{"formula": "LiVPtHg", "sg": "F-43m", "xc": "r2SCAN meta-GGA", "c44 [GPa]": 60.26, "VRH Poisson's ratio": 0.399, "v_L (polycrystal) [km/s]": 3.900, "polycrystalline transverse sound velocity [km/s]": 1.599, "elastic-constant Debye temperature T_D [K]": 217.9}
{"formula": "Co2PtPd", "sg": "P4/nmm", "xc": "PET-OMat-S (machine-learned potential)", "c44 [GPa]": 110.3, "VRH Poisson's ratio": 0.274, "v_L (polycrystal) [km/s]": 4.691, "polycrystalline transverse sound velocity [km/s]": 2.617, "elastic-constant Debye temperature T_D [K]": 366.0}
{"formula": "tetragonal intermetallic V2FePt5", "sg": "P-4m2, #115", "xc": "MACE-MPA-0 (machine-learned potential)", "c44 [GPa]": 138.9, "VRH Poisson's ratio": 0.297, "v_L (polycrystal) [km/s]": 4.830, "polycrystalline transverse sound velocity [km/s]": 2.595, "elastic-constant Debye temperature T_D [K]": 353.5}
{"formula": "rock-salt zirconium mononitride", "sg": "Fm-3m, #225", "xc": "r2SCAN meta-GGA", "c44 [GPa]": 127.2, "VRH Poisson's ratio": 0.249, "v_L (polycrystal) [km/s]": 8.116, "polycrystalline transverse sound velocity [km/s]": 4.692, "elastic-constant Debye temperature T_D [K]": 676.0, "measured": "C44 138 GPa (rock salt), Poisson's ratio 0.26, Debye temperature 515 K (calorimetric)"}